Calculated properties

With RPBE, we obtain for WReP4 (space group Cm) an electronic density of states near the Fermi level (within about 0.2 eV) of 0.342 states/eV per atom.
When PbCu2O2 (C2/c) is measured, the band gap is 1.7 eV (powder, optical measurement). Calculations on PbCu2O2 (space group I41/amd) with LDA+U yield a calculated bandgap energy of 0.91 eV.
Calculations on Ga₂AlP₃ (space group No. 156) with GFN1-xTB (tight binding) yield a bulk elastic modulus of 69 GPa.
Calculations on KYSn₂O₆ (space group No. 38) (pressurized to 5 GPa) with DFT (LDA) yield a volume of 12.3 Å³ per atom.
With rev-vdW-DF2, we obtain for NbReS₄ (space group No. 187) a crystal density of 6.140 g/cm^3, a nearest-neighbor distance averaged over all atoms of 2.435 Å, a lattice constant a of 3.283 Å, a unit-cell edge length c of 11.80 Å and a mean bond length between the Nb site and its 6 nearest neighbours of 2.467 Å.
With DFT-PBEsol, we obtain for W₃MoO₁₂ (space group No. 25) a lattice constant a of 5.320 Å, a b-axis length of 10.64 Å, a unit-cell edge length c of 3.937 Å, a crystal density of 6.253 g/cm^3, a nearest-neighbor distance averaged over all atoms of 1.827 Å and a shortest bond length from Mo to its first coordination sphere of 1.719 Å.
With DFT-PBE, we obtain for CoPd₃GeSi₃ (space group No. 6) a volume of 14.5 Å³ per atom.
Calculations on a sheet of WTe₂ with PET-OMAD-S (machine-learned potential) (remark: without LO-TO splitting) yield a highest Γ-point phonon frequency of 244 cm-1.
As measured, SiC (F-43m) has a smallest direct gap of 6.0 eV (cubic, 300 K). With GW (G₀W₀@PBEsol), we obtain for 3C-SiC a calculated Eg (direct) of 5.613 eV.
With SevenNet-l3i5 (machine-learned potential), we obtain for LiInO₂ (space group No. 123) a volume of 10.6 Å³ per atom.
With HSE06@PBE, we obtain for a sheet of SnMgO₂ (remark: doubtful) a valence band maximum below the vacuum level of 4.49 eV.
Calculations on Al₄Se₃S (space group No. 156) (lattice parameters set to Ga₄Se₃S values) with PET-OMat-S+D3(BJ) (machine-learned potential) yield a minimum optical phonon frequency ω_min at the Γ point (imaginary modes negative) of 26.91 cm-1.
With MACE-MPA-0 (machine-learned potential), we obtain for Ca₃VCAs₂ (space group No. 187) a volume of 21.9 Å³ per atom.
With PET-OMAD-S+D3(BJ) (machine-learned potential), we obtain for Pb₂ZrTiO₆ (space group No. 99) (-1% strain applied along the [110] axis) (remark: doubtful: it relaxed to a cell whose proportions differ from the given one's by over 8%) an energy difference ΔE with respect to the unstrained lattice of 0.762 meV per atom and a uniaxial stress (tension positive) of -1.832 GPa.
With DFT (LDA), we obtain for In₃GaSe₄ (space group No. 156) (-1% strain applied along the [0001] axis) a volume of 27.0 Å³ per atom.
Calculations on Zn₂Ga₂S₅ (space group No. 164) with PBE+D3(BJ) yield a crystal density of 4.572 g/cm^3, a nearest-neighbor distance averaged over all atoms of 2.434 Å, a lattice constant a of 3.542 Å, a unit-cell edge length c of 14.39 Å and an average distance from the S site to the atoms in its nearest-neighbour shell of 2.505 Å.
With DFT-PBEsol, we obtain for TiTaSiGe (space group No. 47) (ε_biax = +0.75% in the (001) plane) an electronic density of states near the Fermi level (within about 0.2 eV) of 0.482 states/eV per atom, an energy difference ΔE with respect to the unstrained lattice of 1.076 meV per atom and an average in-plane normal stress (+ tensile, − compressive) of 1.473 GPa.
Calculations on CaGe₂ (space group No. 139) with DFT-PBEsol yield a crystal density of 4.811 g/cm^3, a nearest-neighbor distance averaged over all atoms of 2.819 Å, a lattice constant a of 3.526 Å, a unit-cell edge length c of 10.29 Å and a minimum pair distance r_min around Ca sites of 3.078 Å.
Calculations on Ru₃NiSi₈ (space group No. 65) with revPBE (remark: doubtful: it relaxed to a cell whose proportions differ from the given one's by over 8%) yield an E_form of -0.24 eV atom⁻¹.
When unstrained PbTiO3 (tetragonal, P4mm) is measured, the highest zone-centre phonon is 794 cm⁻¹ (single crystal, A1(LO3) mode, Raman). With DFT-PBEsol, we obtain for tetragonal PbTiO₃ (space group No. 99) (ε_biax = -3.6% in the (001) plane) (remark: without LO-TO splitting) a highest Γ-point phonon frequency of 739 cm-1.
In experiments on La2O3 (C-form, Ia-3), the optical gap is 5.6 eV (film, onset of strong absorption, UV absorption edge). With HSE06@PBE, we obtain for hexagonal La2O3 (space group P-3m1) a calculated Eg (direct) of 5.844 eV.
As measured, unstrained SiO2 (P6222) has a volume of 13.23 Å³/atom (diffraction). Calculations on high quartz (SiO₂) (-0.5% strain applied along the [0001] axis) with BKS (force field) yield a volume of 13.8 Å³ per atom.
With rev-vdW-DF2, we obtain for SnMoSe₄ (space group No. 187) (ε_biax = -2% in the (0001) plane) a volume of 22.5 Å³ per atom.
Calculations on TiSnSi₈C₁₀ (space group No. 160) with PET-MAD-S 1.6 (machine-learned potential) yield an E_form of -0.14 eV atom⁻¹.